Computed values

* CuFe$_{0.75}$B$_{0.25}$S$_2$ (#122), random solid solution: HSE06 hybrid DFT calculated E$_{gap}$ 1.54 eV
* monoclinic copper germanium sulfide, based on the r2SCAN crystal structure: G₀W₀@r2SCAN, plus r2SCAN's shift by spin-orbit coupling calculated E$_{gap}$ 1.02 eV [measured: band gap = 1.59 eV (exciton photoluminescence)]
* ThCr2Si2-type Co$_2$RbSe$_2$: HSE06 hybrid DFT calculated E$_{gap}$ 1.30 eV
* delafossite copper aluminum oxide (#166): GW (G₀W₀@r2SCAN) calculated E$_{gap}$ 3.42 eV
* CuMg2AlSe4 (I-42m): GW (G₀W₀@r2SCAN) calculated E$_{gap}$ 3.08 eV
* Rh2S3 (Pbcn), on the r2SCAN structure: G₀W₀@HSE06 calculated E$_{gap}$ 1.03 eV [measured: band gap = 0.8 eV (orthorhombic, thermal gap)]
* BaCuSF (P4/nmm), on the r2SCAN structure: G₀W₀@PBE calculated E$_{gap}$ 3.05 eV [measured: band gap = 3.2 eV (P4/nmm, 298 K, bulk, undoped)]
* Ag$_3$F$_7$Fe (#65): HSE06 hybrid DFT calculated E$_{gap}$ 0.22 eV
* monoclinic lanthanum oxyorthosilicate: GW (G₀W₀@r2SCAN) calculated E$_{gap}$ 6.86 eV [measured: optical gap = 4.94 eV (undoped, indirect Tauc plot, diffuse reflectance)]
* Ag$_2$GeHgSe$_3$Te (#8): GW (G₀W₀@HSE06) calculated E$_{gap}$ 0.59 eV
* BaTe2 (C2/m): r2SCAN+rVV10 calculated E$_{gap}$ 0.09 eV
* MgN$_2$Ti (#166): GW (G₀W₀@r2SCAN) calculated E$_{gap}$ 1.20 eV